Simulation summary

| compound | space group | expt. | functional | result |
|---|---|---|---|---|
| BeAlSiO<sub>3</sub>N | P6<sub>3</sub>/m, no. 176 | - | Boltzmann equation in r²SCAN | share of the lattice thermal conductivity that is tunnelling between modes at 300 K by the Boltzmann equation in r2SCAN 3.00 %; ratio of the best direction's lattice thermal conductivity to the worst's at 300 K by the Boltzmann equation in r2SCAN 3.93; lattice thermal conductivity in its worst direction at 300 K by the Boltzmann equation in r2SCAN 24.92 W/(m K); mean width of the phonons, as a share of their frequency, at 300 K by the Boltzmann equation in r2SCAN 0.40 %; mean lattice thermal conductivity at 300 K by the Boltzmann equation in r2SCAN 49.27 W/(m K); mean lattice thermal conductivity in r2SCAN at 300 K in grains of 20 nm 12.8 W/(m K) |
| CoRu3Sb9Te3 | R3 | - | DFT-r2SCAN | bulk modulus 96 GPa |
| Ca<sub>5</sub>Si<sub>2</sub>N<sub>6</sub> | C2/m, no. 12 | volume 14.34 Å³/atom (293 K, diffraction) | DFT-PBEsol | volume 14 Å³ per atom |
| ZnSn3O7 | Pmn21 | - | DFT-r2SCAN | bulk modulus 186 GPa |